Within HSE03, Cd<sub>3</sub>Zn<sub>3</sub>Co<sub>2</sub>Mg<sub>4</sub> [R-3m, no. 166] (1 + 1 superlattice) is found to have an electronic density of states near the Fermi level (within about 0.4 eV) of 0.252 states/eV per atom, a degree of spin polarisation around E<sub>F</sub> of -17.87 % and a largest atomic spin magnetic moment of 1.922 Bohr magnetons.
Within TM, PdRuY [Imma, no. 74] (remark: doubtful: it includes the strain energy of another functional's geometry) is found to have a heat of formation of -0.46 eV/atom.
Rb<sub>3</sub>Cs<sub>3</sub>TeSe<sub>5</sub> [P31m, no. 157] (1 + 1 superlattice) was studied in rMGGAC (remark: doubtful), where its harmonic average of the effective mass of holes over crystal directions equals 2.270 mₑ.
When RhGa (Pm-3m) is measured, the formation enthalpy is -146.4 kJ/mol (powder, high-temperature direct synthesis calorimetry). B2 RhGa [Pm-3m] was studied in DFT-PBEsol, where its heat of formation equals -0.70 eV/atom.
Within DFT-PBEsol, Ga<sub>2</sub>Al<sub>2</sub>Co<sub>3</sub>Mn [P4/mmm, no. 123] (4 + 4 superlattice) (remark: doubtful: a reported test of magnetic order or of stability may not show what is said of it) is found to have a net magnetization of 0.26 μ_B/atom.
Ir<sub>2</sub>LaAsSi [I4mm, no. 107] was studied in DFT-r2SCAN, where its electronic density of states near the Fermi level (within about 0.4 eV) equals 0.397 states/eV per atom.
Within DFT-PBEsol, FeWLa [Imma, no. 74] is found to have an electronic density of states near the Fermi level (within about 0.4 eV) of 1.156 states/eV per atom.
CuPdSe<sub>4</sub> [P2/m, no. 10] was studied in DFT-HSE06, where its electronic density of states near the Fermi level (within about 0.4 eV) equals 0.307 states/eV per atom.
Within DFT-r2SCAN, CaBaSeTe [P2<sub>1</sub>/m, no. 11] is found to have a volume of 34.5 A^3/atom.
YCaSeS [P4/mmm, no. 123] (3 + 3 superlattice) was studied in rMS-RPBEl, where its electronic density of states near the Fermi level (within about 0.4 eV) equals 0.302 states/eV per atom.
When Nb3Tl (Pm-3n) is measured, the volume is 18.58 Å³/atom (diffraction). Nb3Tl [Pm-3n] was studied in DFT-r2SCAN, where its volume equals 18.9 A^3/atom.
SrNaSb [F-43m, no. 216] was studied in PET-MAD-S 1.6 (machine-learned potential), where its bulk elastic modulus equals 26 GPa.
ZnCrHf<sub>2</sub> [P4/mmm, no. 123] was studied in DFT-HSE06, where its calculated energy band gap equals 0.00 eV.
CoW<sub>4</sub> [I4/m, no. 87] was studied in optPBE-vdW, where its net magnetization equals 0.32 μ_B/atom.
Ta4V2FeRu [P4/mmm] (2 + 2 superlattice) was studied in DFT-r2SCAN (remark: doubtful), where its electronic density of states near the Fermi level (within about 0.4 eV) equals 0.680 states/eV per atom and its largest atomic spin magnetic moment equals 1.476 Bohr magnetons.
Within PET-MAD-S 1.6 (machine-learned potential), ordered Nb<sub>2</sub>Se<sub>1.5</sub>S<sub>1.5</sub> [P-1, no. 2] (2 + 2 superlattice) is found to have a bulk elastic modulus of 83 GPa.